Simulation summary

When NbMo3 in R-3m, #166 is calculated with PW91, the calculated bandgap is 0.00 eV.
We ran PBE+D3(BJ) on ordered W0.5Mo0.5SeS in P-6m2, #187 (2 + 2 superlattice) and found that its bulk modulus is 61 GPa.
When ordered K0.5Na0.5LiTe in Pmma, #51 (1 + 1 superlattice) is calculated with MACE-MPA-0+D3(BJ) (machine-learned potential), the E_f is -1.06 eV per atom.
We ran PW91 on CoPdNi in P3m1, #156 and found that its magnetic moment is 0.93 Bohr magnetons per atom.
We ran rev-vdW-DF2 on a two-dimensional crystal of GeBi2SeTe3 (two layers, turned 180°, Te over Bi) (remark: doubtful) and found that its work function is 4.50 eV.
When SbAlNAs in P3m1, #156 is calculated with MACE-MPA-0 (machine-learned potential), the C44 is 16.61 GPa and the highest Γ-point phonon frequency of the simulation cell is 527.4 cm^-1.
We ran SevenNet-0 (machine-learned potential) on tetragonal BaO2 in I4/mmm and found that its atomic volume is 17.4 Å3/atom. When it is measured, the volume is 16.52 Å³/atom (diffraction).
When ZrTaN2 in C2/m, #12 is calculated with PET-OMAD-S (machine-learned potential), the E_f is -1.63 eV per atom.
When ordered Hf0.5Zr0.5VRe in Imm2, #44 (1 + 1 superlattice) is calculated with GGA-PBEsol, the atomic volume is 16.4 Å3/atom.
We ran GGA-PBE on cubic MoO3 and found that its calculated density is 4.292 g/cc, its mean nearest-neighbor separation is 1.909 Å, its cell parameter a is 3.819 Å and its mean bond length at the Mo site for 6-fold coordination is 1.909 Å. Measurements on MoO3 (Pnma) find a density of 4.696 g/cm³ (299 K).
When Hf2Zr2CN3 in Cm, #8 (4 + 4 superlattice) is calculated with r²SCAN, the calculated density is 10.24 g/cc, the mean nearest-neighbor separation is 2.264 Å, the cell parameter a is 10.75 Å, the lattice constant b is 3.234 Å, the lattice constant c is 11.24 Å and the lattice angle β of the conventional cell is 100.0 °.
We ran PBE+D3(BJ) on a two-dimensional crystal of NbSe2 (two layers, turned 180°, Se over Nb) and found that its work function is 5.55 eV.
We ran GGA-PBE on Ta in Im-3m, #229 and found that its atomic volume is 18.3 Å3/atom. Measurements on Ta (Im-3m) find a volume of 18.01 Å³/atom (diffraction).
When NbCoPtAl in Pmmm is calculated with r²SCAN, the E_f is -0.40 eV per atom.
We ran PBE+rVV10L on rock-salt CaTe in Fm-3m, #225 and found that its hole conductivity effective mass (directional harmonic mean) is 0.317 m_e.
We ran GGA-PBE on Pt2Pd3 in Immm (remark: doubtful) and found that its density of states within about 0.4 eV of the Fermi energy is 1.596 states/eV per atom.